PET-OMAD-S (machine-learned potential) run on Al3P2As (Imm2) finished: volume = 21.2 Å³/atom
DFT-PBE run on Na2NiO6 (R-3) finished: enthalpy of formation = -0.65 eV per atom
rev-vdW-DF2 run on HgSnS2 (P-6m2) finished: volume = 30.5 Å³/atom
DFT-PBE run on wurtzite ZnS (P63mc) finished: lowest zone-center optical phonon frequency (negative if imaginary) = 66.99 1/cm, mean high-frequency relative permittivity = 5.846, long-wavelength refractive index n∞ averaged over polarisation directions = 2.418, refractive index difference ne − no = 0.023; vs lab value: ZnS (phase not stated): electronic permittivity 5.14 (298 K); ZnS (wurtzite, P63mc): size of the birefringence 0.02; ZnS (zincblende, F-43m): refractive index 2.37 (average index)
DFT-r2SCAN run on mullite-type Bi2Fe2Ga2O9 finished: largest local magnetic moment (spin contribution) = 4.140 μ_B
DFT-PBE run on hexagonal TaB2 finished: a = 3.101 angstrom, c = 3.326 angstrom, ρ = 12.14 g/cm3, mean nearest-neighbour (NN) spacing = 2.008 angstrom, shortest center-to-vertex distance in the Ta coordination polyhedron = 2.444 angstrom, longest Ta bond length in the first coordination shell = 2.444 angstrom; vs lab value: a = 3.098, c = 3.227 Å, density 12.38 g/cm³
MEAM (force field) run on Fe6Co (C2/m), -1.5% uniaxial strain along [001] finished: strain energy per atom = 2.597 meV/atom, longitudinal stress in uniaxial tension (+) or compression (−) = -4.838 GPa
DFT-PBEsol run on Ni3TeO6 (R3) finished: largest local magnetic moment (spin contribution) = 1.499 μ_B; vs lab value: ordered moment 2.03 μB (for Ni, neutron powder diffraction)
PBE0 run on SrCa2MgSi2 (Pmn21) (remark: doubtful: the step to a band edge, which was taken from another method's bands, may not hold here) finished: computed min. direct gap = 1.329 eV
PBEsol+D3(BJ) run on alpha-SnO (P4/nmm) finished: lowest zone-center optical phonon frequency (negative if imaginary) = 118.3 1/cm
SCAN run on Mg3Cd3SeTe5 (P3m1), +1.5% shear strain between [11-20] and [1-100] finished: computed min. direct gap = 1.479 eV
DFT-PBE run on CuGaSSe (Cc), biaxial ε∥ = +0.75%, (001) plane finished: a = 7.865 angstrom, cell length b = 7.868 angstrom, c = 6.674 angstrom, ρ = 4.839 g/cm3, mean nearest-neighbour (NN) spacing = 2.348 angstrom, shortest center-to-vertex distance in the S coordination polyhedron = 2.298 angstrom
DFT-PBE run on Sr2HfPbO6 (Fm-3m), cell parameters taken from Sr2TiPbO6 (remark: doubtful) finished: hole effective mass mh* harmonically averaged over directions = 1.227 m_e
optB86b-vdW run on PbVO3 (P4mm), alternating spin-up and spin-down (100) planes finished: largest local magnetic moment (spin contribution) = 0.878 μ_B
DFT-r2SCAN run on ordered Si0.5Ge0.5 (I-4m2) finished: lowest zone-center optical phonon frequency (negative if imaginary) = 90.94 1/cm
DFT-PBEsol run on Li2NF (P-6m2) finished: enthalpy of formation = -1.62 eV per atom